Calculated properties

monoclinic AsNO [Cc, #9] by r2SCAN → cell volume per atom 15.0 Å^3/atom
monoclinic PdPtSe4 [P2_1/c, #14] by r2SCAN (remark: doubtful: it includes the strain energy of another functional's geometry) → ΔEf -0.33 eV per atom
rhombohedral Ag2Cl6PbSr [R-3, #148], at 3 GPa by PBEsol → static dielectric constant 10.0
BaTaO3 [P4/mmm] by PBEsol → D(E) averaged from about 0.4 eV below to about 0.4 eV above EF 0.229 states/eV per atom
orthorhombic AgBaGe3 [Fmm2, #42] by r2SCAN+SOC → cell volume per atom 23.0 Å^3/atom
monoclinic La3P2 [C2/m, #12] by PBEsol → D(E) averaged from about 0.4 eV below to about 0.4 eV above EF 0.843 states/eV per atom
trigonal H6IrNaSn [P3m1, #156] by PBEsol → electron effective mass m* 0.65 m0
KInW2O8 [P-3m1] by PET-OMat-S (machine-learned potential) → shear modulus (VRH average) 17.31 GPa, Young's modulus (Voigt–Reuss–Hill average) 43.66 GPa, elastic stiffness coefficient c11 81.76 GPa, elastic stiffness coefficient c12 36.46 GPa, elastic stiffness coefficient c13 12.63 GPa, elastic stiffness coefficient c33 30.67 GPa
anatase titania, +4.5% shear strain between [100] and [001] by r2SCAN (remark: without LO-TO splitting) → maximum zone-center phonon frequency (no LO-TO splitting) 635 cm-1 [measured: unstrained TiO2 (anatase, I41/amd): highest zone-centre phonon 639 cm⁻¹ (powder, Raman)]
Ni5Ag [Cmmm], on the lattice of Ni5In by PBEsol (remark: without LO-TO splitting) → maximum zone-center phonon frequency (no LO-TO splitting) 259 cm-1
tetragonal Ag2AlGaS4 [I-4, #82] by r2SCAN → ΔEf -0.78 eV per atom
orthorhombic Cu2S2SeSi [Imm2, #44] by TASK → computed min. direct gap 0.850 eV
monoclinic BaN2S2Sr4 [C2/m, #12] by HSE06 → computed min. direct gap 1.766 eV
D022 Pt3V, +1.5% uniaxial strain along [110] by HSEsol → cell volume per atom 14.5 Å^3/atom [measured: unstrained Pt3V (I4/mmm): volume 14.36 Å³/atom (diffraction)]
α-vanadia [Pmmn, #59] by MACE-MPA-0 (machine-learned potential) (remark: doubtful: it relaxed to a cell whose proportions differ from the given one's by over 8%) → cell volume per atom 14.3 Å^3/atom [measured: volume 12.65 Å³/atom (diffraction)]
rhombohedral SSeY2 [R3m, #160] by rMS-RPBEl → D(E) averaged from about 0.4 eV below to about 0.4 eV above EF 0.238 states/eV per atom
ScRhPdCd [F-43m] by PET-OMat-S (machine-learned potential) → bulk elastic modulus 125 GPa
In7P2As2Sb3 [R3m] by BEEF-vdW (remark: doubtful: it includes the strain energy of another functional's geometry) → ΔEf -0.11 eV per atom
monoclinic CaS4Sr [P2/c, #13] by r2SCAN → cell volume per atom 24.8 Å^3/atom
PbSi3C3Sn [Pm] by PET-OMAD-S (machine-learned potential) (remark: doubtful: it relaxed to a cell whose proportions differ from the given one's by over 8%) → shear modulus (VRH average) 65.64 GPa, Young's modulus (Voigt–Reuss–Hill average) 165.2 GPa, νH 0.258, longitudinal acoustic velocity (polycrystalline average) 5.728 km s⁻¹, aggregate shear-wave velocity VS 3.271 km s⁻¹, θD^el 437.9 K
tetragonal MgNScY2 [P4/mmm, #123] by LDA → ΔEf -0.92 eV per atom
orthorhombic Cs2Pd3Se4 [Fmmm, #69] by PBEsol → ΔEf -0.75 eV per atom
orthorhombic InP2Rb3 [Ibam, #72] by MACE-MPA-0 (machine-learned potential) → bulk elastic modulus 17 GPa
Nb4WCr [P4/mmm] by PBEsol → computed bandgap energy 0.00 eV